First-principles data

beta-Si3N4 (P63/m), at 5 GPa | r2SCAN meta-GGA | V/N: 10 Å³ per atom [expt.: Si3N4 (P63/m) at ambient pressure: volume 10.40 Å³/atom (295 K, diffraction)]
trigonal TiSiC2 (P3m1) | r2SCAN meta-GGA (remark: doubtful) | hole effective mass (harmonic mean over directions): 3.479 mₑ
rhombohedral ordered Sn0.5Si0.5C (R3m), +2.4% biaxial strain parallel to (0001) | PET-OMAD-S (machine-learned potential) | lowest optical phonon frequency at Γ (imaginary shown as negative): 158.9 cm^-1
Na2WO4 (Fd-3m), +2.4% biaxial strain in the (001) plane, other dimensions held | DFT (PBEsol) | average electron effective mass: 0.55 mₑ